Simulation summary

* trigonal Cd2Al2S5 [P-3m1]: r²SCAN volume 22 Å³/atom
* Ca3Pd4Sn13 [Pm-3n]: r²SCAN volume 24 Å³/atom
* double perovskite LiLa2NbO6: HSE06 volume 13 Å³/atom
* monoclinic Ac2CdAs4 [P2_1]: r²SCAN volume 28 Å³/atom
* hexagonal MgPtO2(OH)2 [P6_3/m]: r²SCAN volume 12 Å³/atom
* tetragonal Al2CS [P-4m2]: r²SCAN volume 15 Å³/atom
* Bi2Al4O9 [Pbam]: HSE06 volume 12 Å³/atom [experiment: volume 11.87 Å³/atom (diffraction)]
* LiCu [Pm-3m]: r²SCAN volume 12 Å³/atom